{"compound": "rock-salt LaS", "space_group": "Fm-3m", "system": "+2% biaxial strain in the (001) plane", "method": "WC", "density of states within about 0.2 eV of the Fermi level [states/eV per atom]": 0.587, "mean Fermi velocity [10⁵ m/s]": 6.747}
{"compound": "hexagonal CaPd5", "space_group": "P6/mmm, No. 191", "method": "PBEsol", "density of states within about 0.2 eV of the Fermi level [states/eV per atom]": 0.859, "Drude plasma energy (mean over directions) [eV]": 5.081, "Drude plasma energy (in the basal plane) [eV]": 4.676, "Drude plasma energy (along c) [eV]": 5.807, "resistivity times mean free path, ρλ (mean over directions) [10⁻¹⁶ Ω m²]": 8.913, "resistivity times mean free path, ρλ (in the basal plane) [10⁻¹⁶ Ω m²]": 11.17}
{"compound": "TiVC2", "space_group": "P4/mmm", "method": "WC", "density of states within about 0.2 eV of the Fermi level [states/eV per atom]": 0.411, "mean Fermi velocity [10⁵ m/s]": 4.439}
{"compound": "SnGe4Pb", "space_group": "I-4m2", "method": "r2SCAN", "density of states within about 0.2 eV of the Fermi level [states/eV per atom]": 0.092}
{"compound": "L10 AuCu", "space_group": "P4/mmm, No. 123", "method": "r2SCAN", "density of states within about 0.2 eV of the Fermi level [states/eV per atom]": 0.292, "mean Fermi velocity [10⁵ m/s]": 11.71, "Drude plasma energy (mean over directions) [eV]": 8.628, "Drude plasma energy (in the basal plane) [eV]": 8.701, "Drude plasma energy (along c) [eV]": 8.480, "resistivity times mean free path, ρλ (mean over directions) [10⁻¹⁶ Ω m²]": 8.123}
{"compound": "tetragonal lutetium nickel borocarbide (LuNi2B2C)", "space_group": "I4/mmm, No. 139", "method": "PBEsol", "density of states within about 0.2 eV of the Fermi level [states/eV per atom]": 0.485, "shear modulus (Hill average) [GPa]": 79.87, "Young's modulus (Hill average) [GPa]": 212.2, "elastic constant C11 [GPa]": 299.5, "elastic constant C12 [GPa]": 172.1, "elastic constant C13 [GPa]": 147.6, "expt.": "C11 = 293.9 GPa (77 K, ultrasonic phase method), C12 = 163.4 GPa (77 K, ultrasonic phase method)"}
{"compound": "MAX-phase Ti2GaC", "method": "LDA", "density of states within about 0.2 eV of the Fermi level [states/eV per atom]": 0.334}
{"compound": "trigonal palladium ditelluride (PdTe2)", "space_group": "P-3m1, No. 164", "method": "r2SCAN", "density of states within about 0.2 eV of the Fermi level [states/eV per atom]": 0.455, "mean Fermi velocity [10⁵ m/s]": 6.500, "Drude plasma energy (mean over directions) [eV]": 5.287, "Drude plasma energy (in the basal plane) [eV]": 5.442, "Drude plasma energy (along c) [eV]": 4.963, "resistivity times mean free path, ρλ (mean over directions) [10⁻¹⁶ Ω m²]": 14.19, "expt.": "plasma energy = 4.5 eV (in the basal plane, 10 K, infrared reflectivity), plasma energy = 4.5 eV (roughly, in the basal plane, at a low temperature, from the optical conductivity's spectral weight, on a single crystal)"}